Computed values

According to r2SCAN, SnSi<sub>5</sub> in P3m1 has an arithmetic mean of the Voigt and Reuss shear moduli of 57.05 GPa, an E<sub>Hill</sub> of 139.2 GPa, a second-order elastic constant C<sub>11</sub> of 163.8 GPa, a second-order elastic constant C<sub>12</sub> of 44.21 GPa and a second-order elastic constant C<sub>13</sub> of 36.87 GPa.

At the PBE level, Y<sub>2</sub>O<sub>2</sub>Se in P-3m1 shows a V/N of 17.6 A^3/atom.

According to PW91, hcp Co in P6<sub>3</sub>/mmc ((0001) in-plane biaxial strain of -0.8%) has a V/N of 10.7 A^3/atom. In the lab, unstrained Co (P63/mmc) shows a volume of 11.08 Å³/atom (diffraction).

At the WC level, CaF2-type CoSi<sub>2</sub> shows a DOS at E<sub>F</sub> of 0.338 states/eV per atom and an average v<sub>F</sub> of 7.617 10⁵ m/s.

At the LDA level, LaAgO<sub>3</sub> in Pm-3m (remark: doubtful: it includes the strain energy of another functional's geometry) shows an E<sub>form</sub> of -1.85 eV atom⁻¹.

At the PET-OMAD-S (machine-learned potential) level, Co<sub>2</sub>Al<sub>5</sub> in C2/m ((100) in-plane biaxial strain of +1.6%) shows a strain-induced change in total energy of 4.900 meV per atom and an average in-plane stress (tensile positive) of 3.527 GPa.

At the r2SCAN level, Mg<sub>2</sub>Sb<sub>2</sub>O<sub>7</sub> in C2/m shows an avg. NN distance at the Sb site (4 neighbors) of 1.895 Å.

At the PBE level, TaNbSe5 in Amm2 (at 0.5 GPa) shows a D(E) averaged from about 0.2 eV below to about 0.2 eV above E<sub>F</sub> of 0.584 states/eV per atom.

According to SevenNet-0 (machine-learned potential), CaCdZn<sub>6</sub>S<sub>8</sub> in P-42m (remark: without LO-TO splitting) has a highest-frequency Γ mode without LO–TO splitting of 314 cm^-1.

At the HSE06@PBE level, Ga<sub>2</sub>Al<sub>2</sub>Sb<sub>3</sub>As in Fmm2 shows a calculated VBM–CBM gap of 0.82 eV.

According to r2SCAN+D3(BJ), BiSbBr in Cm (remark: doubtful: the gap is so narrow that the bands may be inverted) has a directionally averaged hole effective mass (harmonic mean) of 0.435 m_0.

At the GFN1-xTB (tight binding) level, SnSi5Ge6 in P3m1 (remark: doubtful: the gap is so narrow that the bands may be crossed or inverted) shows a calculated E<sub>g</sub> (direct) of 0.704 eV.

According to PBE, HfMoO5 in Pm (-1.5% uniaxial strain along [100]) (remark: doubtful) has a CBM effective mass of 1.03 m_0.

According to PBE, Ge<sub>3</sub>C in P6<sub>3</sub>mc has a second-order elastic constant C<sub>33</sub> of 210.0 GPa, a second-order elastic constant C<sub>44</sub> of 49.80 GPa, a Poisson's ratio (Voigt–Reuss–Hill average) of 0.250, a Vickers hardness (empirical model) of 7.642 GPa, a v<sub>L</sub> (polycrystal) of 5.330 km s⁻¹ and a polycrystalline shear wave velocity of 3.078 km s⁻¹.

At the PBE0@PBE level, LiNaO in P4/nmm ((001) in-plane biaxial strain of -0.8%) shows a calculated VBM–CBM gap of 5.80 eV.

At the LDA level, ordered GaSe<sub>0.5</sub>S<sub>0.5</sub> in P-6m2 shows a V/N of 22.3 A^3/atom.